{"compound": "indium phosphide", "system": "(111)-plane biaxial strain: -0.75%", "method": "GLLB-SC", "calculated min. direct gap [eV]": 1.488, "expt.": "unstrained InP (F-43m): band gap 1.35 eV (300 K)"}
{"compound": "rock-salt lithium iodide", "system": "[001] axis strained uniaxially by +2%", "method": "PBE0", "calculated min. direct gap [eV]": 6.034, "expt.": "unstrained LiI (Fm-3m): band gap 6.4 eV"}
{"compound": "rock-salt BaSe", "space_group": "Fm-3m", "method": "revPBE", "calculated min. direct gap [eV]": 2.276, "expt.": "smallest direct gap 3.66 eV (NaCl structure, 2 K, at X)"}
{"compound": "sodium chloride", "system": "+1.6% [110] uniaxial strain, lateral dimensions fixed", "method": "PBEsol", "calculated min. direct gap [eV]": 4.928, "expt.": "unstrained NaCl (Fm-3m): band gap 8.75 eV (at an uncertain temperature)"}
{"compound": "brucite (MgH2O2)", "method": "LDA", "calculated min. direct gap [eV]": 4.683}
{"compound": "GaAlAs2", "space_group": "P-4m2", "system": "on the lattice of GaAlP2", "method": "HSE06@PBE", "calculated min. direct gap [eV]": 1.948}
{"compound": "SrGaGeH", "space_group": "P3m1", "system": "(0001)-plane biaxial strain: +1.5%", "method": "HSE06@PBE", "calculated min. direct gap [eV]": 0.799}
{"compound": "c-boron phosphide", "system": "(001)-plane biaxial strain: +1.2%", "method": "PBEsol", "calculated min. direct gap [eV]": 3.178, "expt.": "BP (F-43m): smallest direct gap 4.25 eV (film, photo- and electroreflectance)"}